Calculated properties

DFT (PBE) run on HfGe4SiN8 in C2/m, monoclinic finished: mean electron mass = 0.19 electron masses
PET-MAD-S 1.6 (machine-learned potential) run on In2GaAlN4 in P3m1, trigonal finished: volume = 13.2 Å³ per atom
SCAN run on HfZrMo2O8 in C222, orthorhombic (remark: doubtful: it includes the strain energy of another functional's geometry) finished: energy of formation = -2.86 eV per atom
DFT (PBE) run on VCoSi in F-43m, cubic finished: calculated band gap = 0.56 eV
PET-OMat-S (machine-learned potential) run on anti-NiAs-type NbN, (0001)-plane biaxial strain: +0.5% finished: volume = 11.0 Å³ per atom [experiment: unstrained NbN (P63/mmc): volume 10.55 Å³/atom (diffraction)]
DFT (r2SCAN) run on Ag2Nb3S6Te in Amm2, orthorhombic, (001)-plane biaxial strain: +1.5% finished: lattice constant a = 8.345 Å, lattice constant b = 10.12 Å, lattice constant c = 5.722 Å, density = 5.596 g/cm³, mean distance to the nearest neighbour = 2.510 Å, shortest distance from Ag to its first shell of neighbours = 2.609 Å
DFT (PBEsol) run on AlSb in R-3m, rhombohedral, at 2 GPa finished: density of states within about 0.2 eV of the Fermi level = 0.515 states/eV per atom, mean Fermi velocity = 13.75 10⁵ m/s, elastic constant C11 = 90.01 GPa, elastic constant C12 = 76.38 GPa, elastic constant C13 = 56.79 GPa, elastic constant C33 = 87.39 GPa
PBE+U run on KBe3NiF9 in P-6c2, hexagonal finished: volume = 13.3 Å³ per atom
RPBE run on LaLuO3 in P21/m (remark: doubtful) finished: hole mass (harmonic mean over directions) = 1.401 m_e
DFT (r2SCAN) run on face-centered cubic Hf finished: density of states within about 0.2 eV of the Fermi level = 1.355 states/eV per atom, mean Fermi velocity = 4.542 10⁵ m/s, shear modulus (Hill average) = 48.41 GPa, Young's modulus (Hill average) = 125.7 GPa, elastic constant C11 = 139.8 GPa, elastic constant C12 = 85.81 GPa [experiment: Hf (P63/mmc): shear modulus 56 GPa (293 K); Hf (hexagonal, P63/mmc): Young's modulus 138 GPa (298 K)]
DFT (r2SCAN) run on MgHg3Ge2Se8 in C2, monoclinic, (001)-plane biaxial strain: -0.8% finished: calculated band gap = 0.85 eV
DFT (PBEsol) run on Nb6CN2 in P312, trigonal finished: energy of formation = -0.94 eV per atom
PBE0 run on Na2ZnHfO4 in C2/m, monoclinic, shear strain of +2.4% between the [010] and [100] directions finished: calculated band gap = 5.40 eV
DFT (PBEsol) run on cubic HfO2 in Fm-3m, cubic finished: bulk modulus = 272 GPa [experiment: HfO2 (PbCl2 type, Pnma): bulk modulus 340 GPa]
revPBE run on MnCoPtPd in Pmmm, on the lattice of MnCoPtNi finished: calculated band gap = 0.00 eV
DFT (PBE) run on In2GaSb2As in Cm, monoclinic (remark: doubtful) finished: elastic Debye temperature = 219.1 K
DFT (PBE) run on Ti3NiSi4 in Pmc21, orthorhombic finished: density of states within about 0.4 eV of the Fermi level = 0.555 states/eV per atom
DFT (PBE) run on InTe, 2D form, in the InSe lattice finished: electron affinity = 3.61 eV
rVV10 run on ScSb3Se3Te3, 2D form finished: electron affinity = 4.56 eV
PBE+D3 run on BaCaLuAsO6 in P42/mmc, tetragonal (remark: doubtful) finished: hole mass (harmonic mean over directions) = 1.502 m_e
PET-OMat-S (machine-learned potential) run on NbCrN2 in P3m1, trigonal (remark: without LO-TO splitting) finished: top optical phonon = 558 cm⁻¹
DFT (PBEsol) run on Hf3CN2 in C2/m, -3% biaxial strain in the (001) plane finished: volume = 11.1 Å³ per atom
DFT (PBEsol) run on TaSbO5 in I4mm, tetragonal finished: lattice constant a = 5.283 Å, lattice constant c = 9.235 Å, density = 4.930 g/cm³, mean distance to the nearest neighbour = 1.894 Å
DFT (PBEsol) run on Ba3Ag2 in R-3, rhombohedral, ε_[11-20] = +1%, uniaxial finished: density of states within about 0.4 eV of the Fermi level = 0.909 states/eV per atom, energy relative to the unstrained cell = 0.181 meV/atom, uniaxial stress, positive in tension = 0.190 GPa